{"compound": "As8Fe8NaSr3", "space_group": "#12", "system": "(221) facet", "method": "r2SCAN meta-GGA", "ionization potential [eV]": 3.78}
{"compound": "O8Pa3Rb", "space_group": "#164", "system": "(0001) facet", "method": "r²SCAN+rVV10", "ionization potential [eV]": 1.38}
{"compound": "CaLaScHfO6", "space_group": "Pc", "system": "(010) surface", "method": "r2SCAN meta-GGA", "ionization potential [eV]": 6.31}
{"compound": "GdKO2", "space_group": "#166", "system": "(10-14) facet", "method": "r2SCAN meta-GGA", "ionization potential [eV]": 3.73}
{"compound": "Cd9GeIn14S32", "space_group": "#12", "system": "(110) facet", "method": "r2SCAN meta-GGA", "ionization potential [eV]": 6.20}
{"compound": "Fe2O3", "space_group": "#12", "system": "(001) facet", "method": "r2SCAN meta-GGA", "ionization potential [eV]": 6.25, "experimental value": "Fe2O3 (hematite (alpha, corundum type), R-3c): ionisation energy 6.6 eV (film, photoelectron spectroscopy)"}
{"compound": "Br2Pb", "space_group": "#29", "system": "(110) facet", "method": "r²SCAN+rVV10", "ionization potential [eV]": 6.70}
{"compound": "GeO6Ta2", "space_group": "#15", "system": "(100) facet", "method": "r²SCAN+rVV10", "ionization potential [eV]": 6.28}
{"compound": "Al2Be2GeNiO8", "space_group": "#11", "system": "(10-1) facet", "method": "r²SCAN+U", "ionization potential [eV]": 5.88}
{"compound": "Br2Ca2ClFILi", "space_group": "#11", "system": "(101) facet", "method": "r²SCAN+rVV10", "ionization potential [eV]": 6.36}
{"compound": "Hg7SnAs4I6", "space_group": "P213", "system": "(100) surface", "method": "r²SCAN+rVV10", "ionization potential [eV]": 5.85}
{"compound": "Li2MoO4", "space_group": "#62", "system": "(100) facet", "method": "r²SCAN+U+rVV10", "ionization potential [eV]": 7.37}
{"compound": "AuCu2O4", "space_group": "#15", "system": "(010) facet", "method": "r²SCAN+U+rVV10", "ionization potential [eV]": 5.64}
{"compound": "Cu3WO6", "space_group": "Pa-3", "system": "(100) surface", "method": "r2SCAN meta-GGA", "ionization potential [eV]": 6.93}
{"compound": "CsSrMgF5", "space_group": "P4/nmm", "system": "(101) surface", "method": "r²SCAN+rVV10", "ionization potential [eV]": 7.19}
{"compound": "Cu2HfO4", "space_group": "#88", "system": "(110) facet", "method": "r²SCAN+U", "ionization potential [eV]": 5.62}
{"compound": "SnGe3(SeO3)8", "space_group": "P21/c", "system": "(010) surface", "method": "r²SCAN+rVV10", "ionization potential [eV]": 7.82}
{"compound": "schafarzikite-type NiO4Sb2", "system": "(110) facet", "method": "r²SCAN+U", "ionization potential [eV]": 6.21}
{"compound": "Li3LaAs2", "space_group": "Pmn21", "system": "(110) surface", "method": "r2SCAN meta-GGA", "ionization potential [eV]": 3.56}
{"compound": "WAl2C3", "space_group": "Cmc21", "system": "(100) surface", "method": "r2SCAN meta-GGA", "ionization potential [eV]": 5.29}
{"compound": "Dy8Ge6Na2O26", "space_group": "#147", "system": "(0001) facet", "method": "r2SCAN meta-GGA", "remark": "4f levels left out", "ionization potential [eV]": 5.99}
{"compound": "BFS", "space_group": "#164", "system": "(0001) facet", "method": "r²SCAN+rVV10", "ionization potential [eV]": 8.67}
{"compound": "CsDyTe2", "space_group": "R-3m", "system": "(10-14) surface", "method": "r2SCAN meta-GGA", "remark": "4f levels left out", "ionization potential [eV]": 4.42}
{"compound": "CaSe2Sn", "space_group": "#123", "system": "(110) facet", "method": "r²SCAN+rVV10", "ionization potential [eV]": 3.58}
{"compound": "SnTe", "space_group": "#194", "system": "(10-14) facet", "method": "r²SCAN+rVV10", "ionization potential [eV]": 4.38}
{"compound": "Ca3Ga3Ge2SbO14", "space_group": "P321", "system": "(10-10) surface", "method": "r2SCAN meta-GGA", "ionization potential [eV]": 6.87}
{"compound": "Fe2MgO4", "space_group": "#166", "system": "(001) facet", "method": "r²SCAN+U+rVV10", "ionization potential [eV]": 6.40}
{"compound": "LaNbO4", "space_group": "#36", "system": "(010) facet", "method": "r2SCAN meta-GGA", "ionization potential [eV]": 6.51}
{"compound": "CsAgHfTe3", "space_group": "P21/m", "system": "(10-1) surface", "method": "r²SCAN+rVV10", "ionization potential [eV]": 1.75}
{"compound": "Li2Na3NbO6", "space_group": "#15", "system": "(111) facet", "method": "r2SCAN meta-GGA", "ionization potential [eV]": 4.25}
{"compound": "O6PtSn2", "space_group": "#136", "system": "(110) facet", "method": "r²SCAN+rVV10", "ionization potential [eV]": 6.93}
{"compound": "BCr2O6V", "space_group": "#2", "system": "(100) facet", "method": "r2SCAN meta-GGA", "ionization potential [eV]": 4.58}